First-principles data

We ran MACE-MPA-0 (machine-learned potential) on ordered Hg0.5Zn0.5Se0.5Te0.5 in R3m, no. 160 (-3% uniaxial strain along [0001]) and found that its cell volume per atom is 29.8 A^3/atom. When ordered MoS1.5Se0.5 in C2/m, no. 12 (+1.6% biaxial strain in the (100) plane, other dimensions held) is calculated with DFT (LDA), the computed energy band gap is 0.62 eV. In the lab, MoS1.5Se0.5 (alloy, P63/mmc) shows an optical gap of 1.79 eV (1 layer, photoluminescence). When AgCu5Cl6 in P3m1, no. 156 is calculated with DFT (LDA), the Debye temperature from elastic constants is 188.2 K. When ScTlSe2 in R-3m, no. 166 (-1.2% uniaxial strain along [0001]) is calculated with PET-OMat-S (machine-learned potential), the cell volume per atom is 26.4 A^3/atom. When Sn3Si in P3m1 (-2% biaxial strain in the (0001) plane) is calculated with HSE03 (remark: doubtful: the step to a band edge, which was taken from another method's bands, may not hold here), the computed energy band gap is 0.16 eV. When Ba3ZrTi2O9 in Amm2, no. 38 is calculated with DFT-PBEsol (remark: doubtful: it includes the strain energy of another functional's geometry), the E_form is -3.23 eV/atom. When Li4MgZnSiGeO8 in Pm (at 4.5 GPa) is calculated with DFT-PBEsol, the largest Ge–ligand distance in the first coordination shell is 1.767 angstrom and the relative volume change is -4.428 %. When LaLuO3 in P2_1/m, no. 11 is calculated with DFT-PBE, the wavenumber of the lowest-lying optical phonon at the Brillouin zone centre (negative if imaginary) is 78.23 1/cm.